Simulation summary

[DFT-PBE] BGa2P3 (#156), at 1.5 gigapascals: calculated band gap = 0.82 eV
[DFT-PBE] GaN4Sc3 (#139): formation energy = -1.38 eV/atom
[GW (G₀W₀@LDA)] GeO4Si (#65), +2.4% biaxial strain parallel to (001): calculated smallest direct gap = 5.111 eV
[DFT-r2SCAN] O3PbZr (#38), -0.8% biaxial strain parallel to (001): lattice constant a = 4.105 Å, lattice constant b = 5.848 Å, lattice constant c = 6.067 Å, density = 7.899 g/cm³, mean distance to the nearest neighbour = 2.096 Å, shortest distance from Zr to its first shell of neighbours = 2.016 Å [observed: O3PbZr (Amm2): a = 4.134, b = 5.89, c = 5.897 Å (diffraction, on the paper's own axes); unstrained O3PbZr (Pbam): density 8.3 g/cm³]
[rev-vdW-DF2] Ge2MnS4, 2D sheet: largest spin moment on one atom = 2.713 μB
[DFT-PBEsol] BaO6SrZr2 (#225), at 4 gigapascals (remark: doubtful): hole mass (harmonic mean over directions) = 1.202 m_e
[DFT-PBEsol] Al2Hg3S6 (#146): electron effective mass = 0.18 m_e
[HSE06@PBE] CHfOSr (#160), (0001)-plane biaxial strain: -2.4%, cell clamped out of plane: calculated smallest direct gap = 1.598 eV
[DFT-PBE] Mo2W (#69), +1.5% biaxial strain parallel to (001): volume = 16.2 Å³/atom
[MACE-MPA-0 (machine-learned potential)] CoHf2Ni3Si4 (#21), uniaxial ε_[100] = -3%, ε_⊥ = 0: energy relative to the unstrained cell = 11.42 meV/atom, uniaxial stress, positive in tension = -9.381 GPa
[PET-OMAD-S (machine-learned potential)] Al2InSb4Sc (#25): shear modulus (Hill average) = 13.71 GPa, Young's modulus (Hill average) = 37.46 GPa
[DFT-PBEsol] B4Co2Mo (#71): lattice constant a = 3.007 Å, lattice constant b = 3.034 Å, lattice constant c = 12.37 Å, density = 7.568 g/cm³, mean distance to the nearest neighbour = 1.926 Å, shortest distance from B to its first shell of neighbours = 1.783 Å [observed: a = 3.013, b = 3.072, c = 12.524 Å (single crystal, 293 K, single-crystal X-ray diffraction, on the paper's own axes)]
[HSEsol] SbScSe3, 2D sheet: calculated smallest direct gap = 1.801 eV
[DFT (LDA)] TiTa8AlC6 (P-6m2): calculated band gap = 0.00 eV
[DFT (LDA)] HfPtSe4 (#164): volume = 21.5 Å³/atom
[DFT-PBEsol] MnO3Si (#148): largest spin moment on one atom = 4.346 μB